With r2SCAN with independent particles and HSE06's gap, we obtain for Ba₂MgMoN₄ (space group I-4, No. 82) an independent-particle electronic dielectric constant of 5.92, an Abbe no. of 12.6, a polarization anisotropy of the absorption onset of 0.64 eV, a theoretical maximum solar cell efficiency for a film 500 nm thick of 4.5 % and an absorption coefficient at 589 nm of 0.00 per μm.

Calculations on CsThAu4 (space group P6/mmm) with DFT-PBEsol yield a resistivity of a square wire of width 8 nm at 300 K, including spin-orbit coupling of 23.5 μΩ-cm.

Calculations on Sn₂ClF₃ (space group P2₁3, No. 198) with DFT-r2SCAN yield a mean atomic volume of 20 Å³ per atom. Experimentally, Sn2ClF3 (P212121) has a volume of 20.39 Å³/atom (diffraction).

With DFT-r2SCAN, we obtain for Ni2Sc2Se3 (space group Imm2) a static relative permittivity of 17.

Calculations on tarapacaite (K₂CrO₄) with DFT-r2SCAN yield a mean atomic volume of 17 Å³ per atom. Experimentally, it has a volume of 16.84 Å³/atom (diffraction).

With DFT-r2SCAN, we obtain for BiZr₃F₁₅ (space group R3m, No. 160) a net magnetization of 0.0 μB per atom.

Calculations on Si₈BAs (space group P1, No. 1) with DFT-r2SCAN yield a theoretical bandgap of 0.6 eV.

With DFT-r2SCAN, we obtain for Pt₂O₃F₂ (space group C2/m, No. 12) a ρ of 9.76 g/cm^3, an energy above the convex hull of competing phases of 36 meV/atom and a cohesive energy of 3.97 eV per atom.

Calculations on TlBaBiCl₆ (space group P3, No. 143) with r2SCAN+rVV10 yield a ΔEf of -1.8 eV per atom.

With DFT-r2SCAN, we obtain for V₂IrBe₃ (space group R-3m, No. 166) a net magnetization of 0.0 μB per atom.

Calculations on Tl2SiS3 (space group P-1) with DFT-r2SCAN yield a net magnetization of 0.0 μB per atom.

Calculations on TiPdGe (space group Pnma) with DFT-r2SCAN yield a ρ of 8.12 g/cm^3, an energy above the convex hull of competing phases of -77 meV/atom, a cohesive energy of 4.96 eV per atom and a D(EF) of 0.11 per eV per atom.

With DFT-r2SCAN, we obtain for Rb₂Hf₃O₇ (space group P2/m, No. 10) an electronic dielectric constant of 3.31.

Calculations on Li₂Sr₂As₂Te (space group R-3m, No. 166) (gap: own, wavelength: 589, thickness: 500) with PBE with independent particles and PBE's gap, at 589 nm yield an optical constant n at 589 nm of 3.30 and a birefringence at a wavelength of 589 nm of 0.012.

Calculations on LiLaMgNiIn2 (space group Cmcm) with DFT-PBE yield a ΔEf of -0.3 eV per atom.

Calculations on TcP2 (space group Pnnm) with r2SCAN+rVV10 yield a mean atomic volume of 15 Å³ per atom.

Calculations on PSF3 (space group P-3m1) with r2SCAN+rVV10 yield a mean atomic volume of 21 Å³ per atom.

Calculations on Ca2GaN (space group Cmcm) with r2SCAN+rVV10, for the best-conducting or the mean polarisation yield a photon energy at which the imaginary part of the interband dielectric function reaches 1 (highest-conductivity polarization or polarization average) of 0.36 eV and a lowest plasmon energy for the electric field along the most conductive direction or averaged over directions of 11.34 eV.

Calculations on PtHf₂Se₄S₂ (space group P-3m1, No. 164) with r2SCAN+D4 yield a ΔEf of -1.3 eV per atom.

With DFT-r2SCAN, we obtain for KBaNiGa (space group Cmcm, No. 63) a mean atomic volume of 40 Å³ per atom.

Calculations on Rb2GeAs2 (space group Ibam) with r2SCAN+rVV10 yield a principal EFG component Vzz at As of -22.42 10²¹ V/m², an EFG asymmetry parameter η at As of 0.74, a zero-field NQR frequency ν_NQR of ⁷⁵As of 91.73 MHz and a ⁷⁵As quadrupole coupling constant of 168.6 MHz.

With DFT-HSE06, we obtain for Cs₃P₇ (space group P4₁, No. 76) a theoretical smallest valence-to-conduction band separation at the same k-point of 3.14 eV.

With DFT-HSE06, we obtain for LiCaIrH₆ (space group P3m1, No. 156) a theoretical smallest valence-to-conduction band separation at the same k-point of 4.83 eV.

Calculations on K₂TiO₃ (space group Pna2₁, No. 33) with DFT-r2SCAN yield an electronic dielectric constant of 2.80.